Computed values

Ti3NTe (Cmcm, #63)
functional: r²SCAN
atomic volume: 15.0 Å³ per atom

WN2 (Pmmn, #59)
functional: HSE
calculated band gap: 1.05 eV

Cs2InGaBr6 (Fm-3m, #225)
functional: DD-r2SCANH with spin-orbit coupling
excess of the smallest direct bandgap over the fundamental bandgap at the DD-r2SCANH level: 0.74 eV

Ra2LaBiO6 (P4/mnc)
functional: r²SCAN
calculated band gap: 2.74 eV

Ba4NI4Cl (I222)
functional: HSE
calculated smallest direct gap: 2.84 eV

Pd2TeO6 (P312, #149), transition: Néel
functional: r2SCAN linear response, Monte Carlo
antiferromagnetic ordering temperature T_N from linear-response exchange parameters: 117 K

Mn2RhS4 (Imma, #74)
functional: r2SCAN+rVV10
maximum atomic magnetic moment μ_max: 3.98 μB
μ0M: 0.00 T
unsigned degree of spin polarisation at EF: 0.0 %
min(E_non-FM) − EFM: -53 meV per magnetic atom

VMoO5 (P4/n, #85)
functional: r2SCAN+U
maximum atomic magnetic moment μ_max: 0.37 μB
min(E_non-FM) − EFM: -29 meV per magnetic atom
expt.: ordered moment 0.41 μB (for V, 2 K, neutron powder diffraction)

FeCoB (P6222)
functional: r²SCAN
maximum atomic magnetic moment μ_max: 2.38 μB
μ0M: 1.62 T
unsigned degree of spin polarisation at EF: 49 %
min(E_non-FM) − EFM: 121 meV per magnetic atom

(POCl3)2(Cl2) (P-1, #2)
functional: r2SCAN+D4
magnetic moment per atom: 0.00 Bohr magnetons per atom

Co3Ni2Be4B (P4/mmm, #123)
functional: r²SCAN
shear modulus: 140.1 GPa

NaSc3O2N2 (R-3m)
functional: r²SCAN
density: 3.92 g/cm³
atomisation energy per atom: 6.20 eV/atom

LiFeSiO4 (Pc, #7)
functional: r2SCAN+U+rVV10
maximum atomic magnetic moment μ_max: 3.81 μB
μ0M: 0.00 T
min(E_non-FM) − EFM: -6 meV per magnetic atom

BaGeO2 (Cc, #9)
functional: r²SCAN
atomic volume: 18.9 Å³ per atom

CaZn2N2 (I4/mmm, #139)
functional: r²SCAN
calculated band gap: 0.48 eV
expt.: CaZn2N2 (trigonal, isostructural to CaMg2N2, P-3m1): band gap 1.92 eV (ceramic, 300 K, photoluminescence)

SrW2P2 (I4/mmm, #139)
functional: GGA-PBE
magnetic moment per atom: 0.00 Bohr magnetons per atom

K2CSe3 (C2/c, #15)
functional: r²SCAN
density: 2.95 g/cm³
signed distance to the hull of all other phases (positive above): 324 meV atom⁻¹
atomisation energy per atom: 3.29 eV/atom

LuCdAl (P63mc, #186), spin-restricted
functional: r²SCAN
density: 8.02 g/cm³
atomisation energy per atom: 3.37 eV/atom
electronic density of states at the Fermi level N(EF): 0.21 per eV per atom

beta-SnSe
functional: HSE
calculated smallest direct gap: 0.71 eV
expt.: SnSe (orthorhombic layered Pmcn, Pnma): smallest direct gap 1.05 eV (300 K, polarised white-light reflection/transmission)

Ni2Fe3F10 (C2/m, #12)
functional: r2SCAN+U
maximum atomic magnetic moment μ_max: 3.47 μB
μ0M: 0.00 T
min(E_non-FM) − EFM: -20 meV per magnetic atom

RbCuMoS4 (I-4)
functional: r2SCAN+rVV10
formation enthalpy: -0.85 eV/atom

CoMoCl5 (Cmcm, #63)
functional: r2SCAN+U
calculated smallest direct gap: 2.98 eV

Cs2HfF6 (P-3m1, #164)
functional: GGA-PBEsol
occupied Cs p-band center: -3.82 eV

Nb5W2Re2Sn (R-3m)
functional: r²SCAN
bulk modulus K: 233 GPa

MgTe2 (Pnnm, #58)
functional: HSE
calculated band gap: 1.44 eV

TbVO3 (Pnma)
functional: r2SCAN+U
atomic volume: 11.3 Å³ per atom

KSmZrO4 (Pc, #7)
functional: r2SCAN+rVV10
shear modulus: 30 GPa
Young's modulus: 79 GPa

NaMgH3 (Pnma)
functional: DD-RSH-CAM
calculated band gap: 6.00 eV

Li2PtPb (F-43m, #216)
functional: r²SCAN
magnetic moment per atom: 0.00 Bohr magnetons per atom

Sr3Rh7Cu8 (Cmmm, #65)
functional: r²SCAN
formation enthalpy: -0.13 eV/atom

CsNaTl2Be2F8 (P3m1)
functional: HSE
atomic volume: 18.4 Å³ per atom

TlNbF6 (R-3m, #166)
functional: r²SCAN
formation enthalpy: -3.10 eV/atom